First-principles data

vdW-DF-C09 run on Hf2TiSnS8, sheet finished: ionization potential = 6.21 eV
GGA-PBEsol run on TiHfCN (P4/mmm, tetragonal) finished: average DOS within approximately ±0.2 eV of the Fermi level = 0.287 states/eV per atom, mean Fermi speed = 6.832 10⁵ m/s
LDA run on Pb₅S₄Se (R3̄m, rhombohedral) (remark: doubtful: the gap is so narrow that the bands may be inverted) finished: average electron effective mass = 0.11 m₀
GGA-PBE run on Ta₃VO₁₀ (Pm, monoclinic) finished: formation enthalpy = -2.70 eV/atom
GGA-PBE run on FeB (Cmcm, orthorhombic), (001) surface plane, 5.9 Å slab finished: magnetic moment per atom = 0.78 μB per atom
PET-OMat-S (machine-learned potential) run on InGa₂N₃ (P3m1, trigonal), neutral vacant N site (VN) (site 2 of 6), relative to the pure elements, supercell of 36 atoms finished: E_f = 2.77 eV
HSE06@PBE run on vacancy-ordered double perovskite Cs2SnBr6 (Fm-3m), (111) surface, 12.5 Å film finished: calculated min. direct gap = 2.635 eV
HSE06@PBE run on Au₂S₃ (Fdd2, orthorhombic), (010) surface plane, 3.6 Å slab (remark: doubtful: the step to a band edge, which was taken from another method's bands, may not hold here) finished: E_vac − E_CBM = 5.83 eV
r²SCAN run on Ge2SiN4 (I-42d), Ga substituting for Ge, 1 in 8 finished: total magnetization of the cell = 0.999 μB, highest spin moment of any atom = 0.109 μB
PBE+rVV10L run on 1T-TiSe₂, isolated sheet, 1 layer thick finished: E_vac − EF = 5.34 eV
HSE run on Al4As3Sb (Cm), neutral Al vacancy (site 4 of 4), under +1.2% of biaxial strain in the (10-10) plane (on the ordered crystal's own axes), 32-atom cell finished: calculated ε(lowest unoccupied) − ε(highest occupied) = 0.000 eV
GGA-PBE run on SrCo2P2 (I4/mmm), neutral P-on-Co antisite, 25-atom cell finished: average DOS within approximately ±0.4 eV of the Fermi level = 0.640 states/eV per atom
MACE-MPA-0 (machine-learned potential) run on TaSnSi8C10 (Pm) finished: cell volume per atom = 11.5 Å³ per atom
LDA run on Sr₄MoWCr₂O₁₂ (I4/mmm, tetragonal) (remark: not the ground state) finished: ρ_calc = 6.681 g/cm^3, mean nearest-neighbour distance = 2.052 Å, length of lattice vector a = 5.486 Å, unit-cell parameter c = 15.30 Å, average distance between Mo and its 6 nearest neighbours = 1.944 Å, average distance between W and its 6 nearest neighbours = 1.928 Å
PBE+D3(BJ) run on PdTa2S3Se3 (Cm) finished: cell volume per atom = 20.0 Å³ per atom
LDA (VWN) run on orthorhombic GeS (Pnma, orthorhombic), isolated sheet, 3-layer-thick film finished: calculated min. direct gap = 1.269 eV; vs experiment: bulk GeS (Pnma): smallest direct gap = 1.6 eV (single crystal, room-temperature absorption)
r²SCAN run on Y₂Al₃SnSi (Cm, monoclinic), (010) surface plane, 6.2 Å slab (remark: doubtful: it includes the strain energy of another functional's geometry) finished: surface formation energy = 1.12 J m⁻²
PBE+rVV10L run on Zr₃Co₂Ni₂Si₅ (Pmm2, orthorhombic) (remark: doubtful: the average over energy may be far from the value at the Fermi level itself, and can even change the other way) finished: average DOS within approximately ±0.4 eV of the Fermi level = 0.391 states/eV per atom
r²SCAN run on Sn₉Pb₃O₁₆ (C222, orthorhombic) finished: average electron effective mass = 0.31 m₀
GGA-PBE run on Al7GaP2As6 (Imm2) finished: harmonic mean of the directional hole effective masses = 0.247 m₀
GGA-PBE run on cinnabar-type HgTe, I substituting for Te (ITe), on 1 of 12 sublattice sites finished: calculated largest gap near EF = 0.377 eV, calculated ε(lowest unoccupied) − ε(highest occupied) = 0.000 eV; vs experiment: undoped HgTe (zincblende, F-43m): band gap = 0.0 eV (298 K, zero-gap, direct)
MACE-MPA-0 (machine-learned potential) run on ZrSnGe2O8 (P-1) finished: formation enthalpy = -2.10 eV/atom
MACE-MPA-0 (machine-learned potential) run on B2 NiAl (Pm-3m), (110) surface, 10.1 Å film finished: surface formation energy = 1.57 J m⁻²
AM05 run on HfTiW₄ (F4̄3m, cubic), neutral W-on-Hf antisite (WHf), relative to the pure elements, supercell of 24 atoms (remark: doubtful: it includes the strain energy of another functional's geometry) finished: E_f = 1.87 eV